DFT-HSE06 predicts that tetragonal Li2BaGeSe4 [I-42m, no. 121] has a calculated electronic band gap of 2.27 eV. In the lab, it shows a band gap of 2.4 eV (powder).
r2SCAN with independent particles and HSE06's gap, where absorption reaches 1 per μm gives hexagonal W15Te6Se14S10 [P-6, no. 174] an optical absorption edge taken at α = 1 μm⁻¹ of 1.13 eV.
r2SCAN+U gives monoclinic KTl3Cu4O4 [C2, no. 5] a bulk modulus of 28 GPa.
DFT-r2SCAN gives monoclinic Cu2AgSnP7 [P21/m, no. 11] (temperature: 300) a c-axis lattice thermal conductivity at 300 K from the Boltzmann transport equation with r2SCAN of 2.93 W/m-K.
r2SCAN+U predicts that W4Si3O16 [P-4] has a modulus of elasticity in shear of 24 GPa and a Young's modulus (Y) of 63 GPa.
DFT-r2SCAN gives CaMg4PdAl [Cmcm] a modulus of elasticity in shear of 20.3 GPa and a Young's modulus (Y) of 53.7 GPa.
r2SCAN, with independent particles predicts that tetragonal PdSe [P42/m, no. 84] has a k (film, λ = 248 nm) of 1.91 and an optical constant n of the film at a wavelength of 248 nm of 1.85.
DFT-PBEsol predicts that cubic Li2MgGa [F-43m, no. 216] has a calculated density of 2.65 g/cc, an energy above the convex hull of competing phases of 6 meV/atom and a DOS at EF of 0.29 per eV per atom.
DFT-r2SCAN predicts that the cubic Zn4P6N12S(110) surface [I-43m, no. 217] has a surface energy γ of 2.05 J/m2.
DFT-HSE06 predicts that monoclinic ordered Zr0.25Ti0.75O2 [P2/c, no. 13] has a magnetic moment per atom of 0.00 μB/atom.
DFT-r2SCAN gives Nb2B2C [R-3m] a modulus of elasticity in shear of 196 GPa and a Young's modulus (Y) of 483 GPa.
DFT-r2SCAN gives LiCa4Tl3 [R-3m] a bulk modulus of 32 GPa.
DFT-HSE06 gives rhombohedral SrLa2O4 [R-3m, no. 166] a calculated minimum direct band gap of 3.71 eV, a calculated Eg (with SOC) of 3.53 eV, a calculated density of 5.13 g/cc and an energy above the convex hull of competing phases of 143 meV/atom.
DFT-r2SCAN predicts that orthorhombic ScWMoB6 [Pbam, no. 55] has a calculated electronic band gap of 0.00 eV.
r2SCAN, harmonic predicts that MgBe2S3 [Imm2] has a lowest optical phonon frequency ω_opt(Γ) in r2SCAN (< 0 if imaginary) of 141 cm⁻¹, a r2SCAN frequency of the highest-lying Γ phonon before the LO-TO correction of 561 cm⁻¹, an ω_min at cell-doubling q-points (r2SCAN, negative if imaginary) of 97 cm⁻¹, a most negative vibrational frequency with the r2SCAN meta-GGA (0 if all frequencies are real) of 0 cm⁻¹, a maximum phonon wavenumber at the r2SCAN level of 623 cm⁻¹ and an average phonon frequency (r2SCAN) of 341 cm⁻¹.
Boltzmann equation in r2SCAN predicts that chalcopyrite BeSiAs2 [I-42d] has an off-diagonal share of the lattice thermal conductivity at 300 K from r2SCAN Boltzmann transport of 0.38 %, a κph anisotropy ratio (max/min, 300 K, r2SCAN-BTE) of 1.01, a lowest directional κL at 300 K (r2SCAN, phonon BTE) of 123.53 W/m-K, an average frequency-normalised phonon linewidth at 300 K (Boltzmann transport, r2SCAN) of 0.21 % and a directionally averaged lattice contribution to the thermal conductivity at 300 K (DFT, r2SCAN) of 124.0 W/m-K.
DFT-HSE06 predicts that TiWMoO8 [P21] has a calculated electronic band gap of 2.94 eV.
DFT-r2SCAN gives trigonal Cu3GaAl2O6 [P-3m1, no. 164] a magnetic moment per atom of 0.00 μB/atom.
DFT-r2SCAN gives the cubic Rh3Ga3Ge4(111) surface [Im-3m, no. 229] a surface energy γ of 1.12 J/m2.
DFT-r2SCAN predicts that L12 Mg3In [Pm-3m] has a bulk modulus of 45 GPa.
r2SCAN+rVV10 gives SrZn2Sb2 [Pnma] a ΔEf of -0.57 eV per atom.
r2SCAN+U gives hexagonal LiCu3Ti2O6 [P63/mcm, no. 193] a bulk modulus of 118 GPa.
DFT-r2SCAN gives Ba4Ca2YAgHf8O24 [Pm] a bulk modulus of 163 GPa.
DFT-r2SCAN gives A15 Mo a calculated density of 10.04 g/cc, a cohesive energy (E_coh) of 5.52 eV per atom and a DOS at EF of 0.515 per eV per atom. Experimentally, Mo (Im-3m) has a cohesive energy of 6.82 eV per atom (0 K). Experimentally, Mo (bcc, Im-3m) has a density of 10.22 g/cm³ (293 K).
r2SCAN+U+rVV10 predicts that monoclinic CuTeCl5 [C2, no. 5] (temperature: 300) has a largest eigenvalue of κ_lat (r2SCAN+U, phonon BTE, T = 300 K) of 0.93 W/m-K, an average κL at 300 K without isotope scattering (r2SCAN+U, phonon BTE) of 0.74 W/m-K, a Γ_4ph/Γ_total of heat-carrying phonons at 300 K (r2SCAN+U, BTE) of 16.6 %, a phonon mean free path at 50% cumulative lattice thermal conductivity at 300 K (BTE, r2SCAN+U) of 10.6 nm, a κph,a (300 K, r2SCAN+U BTE) of 0.81 W/m-K and a b-axis lattice thermal conductivity κl at T = 300 K from Boltzmann transport theory at the r²SCAN+U level of 0.52 W/m-K.
r2SCAN, from the Fermi surface predicts that NiTiTe3 [R-3] has a directionally averaged Drude plasma energy of 1.58 eV.
DFT-r2SCAN predicts that the tetragonal Mg4Pt3H5(110) surface [I4mm, no. 107] has a surface energy γ of 0.99 J/m2.
DFT-r2SCAN predicts that hexagonal NaHg3 [P6/mmm, no. 191] (spin polarisation off) has a volume of 24.8 A^3/atom.
DFT-r2SCAN gives Li2SrO [P4/nmm] a ΔEf of -1.47 eV per atom.
Boltzmann transport at a constant relaxation time (r2SCAN's bands fitted to HSE06's, with spin-orbit coupling) gives hexagonal BeNiO3 [P63/mmc, no. 194] (temperature: 600, bands: hse06, doping: 21) a S (p-type, 10²¹ cm⁻³, 600 K, constant τ) of 194 μV/K, a hole conductivity effective mass at p = 10²¹ cm⁻³ and 600 K of 3.26 m₀, a hole complexity factor at 600 K and p = 10²¹ cm⁻³ of 1.6, a (S²σ)_max for hole doping (CRTA, τ = 10 fs, T = 600 K) of 32.3 μW/(cm K²), a maximum p-type power factor along the best axis at 600 K (τ = 10 fs) of 47.0 μW/(cm K²) and a p-type power factor anisotropy at 600 K (best-axis peak over worst-axis value at the same doping) of 15.3.
DFT-r2SCAN gives hexagonal Ti6O9(BO3)N [P-6, no. 174] a ΔEf of -2.97 eV per atom.
DFT-r2SCAN gives monoclinic Sr2TmTaO6 [P21/c, no. 14] a modulus of elasticity in shear of 86 GPa and a Young's modulus (Y) of 218 GPa.